| Compound | Symmetry | Case | Method | Remark | Result | measured |
|---|---|---|---|---|---|---|
| Ca<sub>2</sub>Ta<sub>2</sub>O<sub>7</sub> | Fd-3m | - | PET-OMAD-S (machine-learned potential) | - | atomic volume 12.8 A^3/atom | volume 12.67 Å³/atom (diffraction) |
| orthorhombic LaInO<sub>3</sub> | Pnma | - | r²SCAN | - | density ρ 7.104 g/cm^3; nearest-neighbor distance averaged over all atoms 2.211 angstrom; a 5.956 angstrom; b 8.257 angstrom; cell length c 5.736 angstrom; ⟨d<sub>NN</sub>⟩ (In site, 6-fold coordination) 2.176 angstrom | a = 5.722 Å (orthorhombic perovskite, a, setting, on the paper's own axes) |
| Nb<sub>3</sub>Co<sub>2</sub>Al<sub>3</sub> | P-62m | - | PBEsol+SOC | - | net spin moment 0.21 μB/atom | - |
| Ag<sub>2</sub>Al<sub>3</sub> | P-3m1 | - | EAM (force field) | - | atomic volume 19.3 A^3/atom | - |
| Cs<sub>2</sub>CdGeO<sub>4</sub> | I-4 | - | MACE-MPA-0 (machine-learned potential) | - | lowest zone-center optical phonon frequency (negative if imaginary) 43.02 cm-1 | - |
| Mg<sub>2</sub>SnS<sub>2</sub>Te | P3m1 | - | HSE06 | - | computed energy band gap 0.94 eV | - |
| C<sub>8</sub>H<sub>12</sub>S<sub>4</sub> | P-1 | at 4.5 GPa | HSE06+D3 | - | a 6.137 angstrom; b 5.991 angstrom; cell length c 6.750 angstrom; density ρ 1.820 g/cm^3; nearest-neighbor distance averaged over all atoms 1.245 angstrom; smallest first-neighbour distance of carbon 1.086 angstrom | - |
| ordered VS<sub>0.5</sub>Se<sub>1.5</sub> | Pmn2<sub>1</sub> | (001) plane strained biaxially by -1.5% | r²SCAN+rVV10 | doubtful: the average over energy may be far from the value at the Fermi level itself, and can even change the other way | N(E) within ~0.4 eV of E<sub>F</sub> 0.512 states/eV per atom | - |
| SrGeH<sub>6</sub> | R-3m | - | SOGGA | doubtful: the gap is so narrow that the bands may be inverted | conduction-band effective mass 0.26 m_e | - |
| trigonal SnZrHfTe₆ | No. 156 | +1.6% (112̄0) biaxial strain, out-of-plane dimension fixed | HSE06 | - | N(E) within ~0.2 eV of E<sub>F</sub> 0.098 states/eV per atom | - |
| RbHg2ScTe4 | I222 | - | PBEsol | - | atomic volume 36.9 A^3/atom | - |
| Ca4AuO5 | I4/m | - | MACE-MPA-0 (machine-learned potential) | - | stiffness matrix element C11 120.6 GPa; stiffness matrix element C12 117.9 GPa; stiffness matrix element C13 75.57 GPa; stiffness matrix element C33 179.6 GPa; stiffness matrix element C44 59.40 GPa | - |
| CoNi<sub>7</sub>Si<sub>2</sub>Ge<sub>2</sub> | Pm | - | r²SCAN | - | formation energy per atom -0.37 eV/atom | - |
| C16H20Te2 | P-1 | - | LDA | doubtful | conduction-band effective mass 2.02 m_e | - |
| Ga<sub>2</sub>AlN<sub>2</sub>P | P3m1 | at 5 GPa | M06-SX | - | computed energy band gap 0.00 eV | - |
| CuAgSb<sub>2</sub>S<sub>4</sub> | Pmn2<sub>1</sub> | - | B3LYP | - | computed energy band gap 2.05 eV | - |
| SrCaBeP<sub>2</sub> | Cmc2<sub>1</sub> | - | PET-MAD-S 1.6 (machine-learned potential) | - | formation energy per atom -1.10 eV/atom | - |
| alpha-Ga<sub>4</sub>GeO<sub>8</sub> | C2/m | +3% strain along [010], no Poisson relaxation | r²SCAN | - | E<sub>strain</sub> 10.90 meV atom⁻¹; σ (uniaxial, tension positive) 10.79 GPa | - |
| MnPt<sub>5</sub>Ga<sub>4</sub> | P4/mmm | - | BEEF-vdW | - | N(E) within ~0.2 eV of E<sub>F</sub> 0.360 states/eV per atom; spin polarization near E<sub>F</sub> -2.56 %; highest spin magnetic moment among all atomic sites 3.883 μ_B | - |
| Fe<sub>4</sub>Ni<sub>3</sub> | I4/mmm | -3.6% [001] uniaxial strain | SCAN+rVV10 | - | N(E) within ~0.2 eV of E<sub>F</sub> 0.829 states/eV per atom; spin polarization near E<sub>F</sub> -67.56 %; highest spin magnetic moment among all atomic sites 2.847 μ_B | - |
| Na<sub>2</sub>H<sub>16</sub>SO<sub>12</sub> | P-1 | (001) plane strained biaxially by +2.25%, remaining dimensions unchanged | HSE06+D3 | - | nearest-neighbor distance averaged over all atoms 1.146 angstrom; smallest first-neighbour distance of sodium 2.363 angstrom; maximum first-shell bond length around sodium 2.665 angstrom | - |
| SnO | Pnma | - | HSE06 | - | computed energy band gap 2.20 eV | SnO (P4/nmm): band gap 0.7 eV |
| bcc Ag | - | - | r²SCAN+D3(BJ) | - | N(E) within ~0.2 eV of E<sub>F</sub> 0.269 states/eV per atom; average band velocity magnitude at E<sub>F</sub> 14.42 10⁵ m/s | - |
| Mn<sub>3</sub>Fe<sub>3</sub>PtCo | P4mm | - | PBEsol | doubtful | net spin moment 0.71 μB/atom | - |
| Lu<sub>2</sub>SSe<sub>2</sub> | Immm | +2% strain along [001], no Poisson relaxation | PBEsol | - | m<sub>h</sub>* (harmonic average over directions) 0.330 m_e; E<sub>strain</sub> 1.660 meV atom⁻¹; σ (uniaxial, tension positive) 1.166 GPa | - |
| Sr<sub>2</sub>Sc<sub>2</sub>O<sub>5</sub> | C2/m | - | r²SCAN+rVV10 | - | computed energy band gap 4.01 eV | - |
| Na<sub>3</sub>K<sub>3</sub>Zn<sub>2</sub>NiO<sub>6</sub> | P31m | - | vdW-DF2 | - | net spin moment 0.19 μB/atom | - |
| C<sub>8</sub>H<sub>6</sub>BrN<sub>3</sub>O<sub>2</sub> | P-1 | at 1 GPa | HSE06+D3(BJ) | - | computed energy band gap 3.69 eV | - |
| ordered Hf<sub>0.2</sub>Ti<sub>0.8</sub>N | I4/mmm | +0.75% [110] uniaxial strain | r²SCAN | - | N(E) within ~0.2 eV of E<sub>F</sub> 0.416 states/eV per atom; E<sub>strain</sub> 0.972 meV atom⁻¹; σ (uniaxial, tension positive) 3.894 GPa | - |
| NiAs-type VS | P6<sub>3</sub>/mmc | at 10 GPa | r²SCAN | - | ΔV/V -5.180 % | - |
| VPtGa | P6<sub>3</sub>/mmc | - | HSE06 | not the ground state; doubtful | computed energy band gap 0.00 eV | - |
| CsIBr<sub>6</sub> | P-1 | initial symmetry P-1 | r²SCAN | - | a 5.546 angstrom; b 7.187 angstrom; cell length c 8.762 angstrom; density ρ 3.820 g/cm^3; nearest-neighbor distance averaged over all atoms 2.748 angstrom; shortest interatomic distance involving Cs 3.718 angstrom | - |